HSE06 run on LaCuOSe [P4/nmm] finished: volume per atom = 18 Å3/atom; vs observed: volume = 18.19 Å³/atom (diffraction)
M08-HX run on 2H-Si₀.₅Ge₀.₅, (0001) in-plane biaxial strain of +2.4% (remark: doubtful) finished: calculated min. direct gap = 2.971 eV
HSE06 run on Rb₂CaMgF₆ [Fm-3m, no. 225], at 3 gigapascals finished: wavenumber of the lowest-lying optical phonon at the Brillouin zone centre (negative if imaginary) = 79.27 cm⁻¹
PBEsol run on Cu2AlBSe4 [I-4] finished: electron effective mass = 0.13 m0
HSE06 run on BaIr₂BP [I4mm, no. 107] finished: density of states within about 0.2 eV of the Fermi energy = 0.200 states/eV per atom
MACE-MPA-0+D3(BJ) (machine-learned potential) run on Na3TeO3F3 [R3], at 12 GPa (remark: without LO-TO splitting) finished: ω_max(Γ) = 807 cm⁻¹
PBEsol run on SrAgO₂ [P4/mmm, no. 123] finished: density of states within about 0.2 eV of the Fermi energy = 0.157 states/eV per atom, average v_F = 8.134 10⁵ m/s, VRH shear modulus G = 53.01 GPa, E_Hill = 136.4 GPa, C11 = 283.3 GPa, C12 = 115.7 GPa
PBEsol run on Pd₄AuGaP [P4/mmm, no. 123] finished: volume per atom = 15 Å3/atom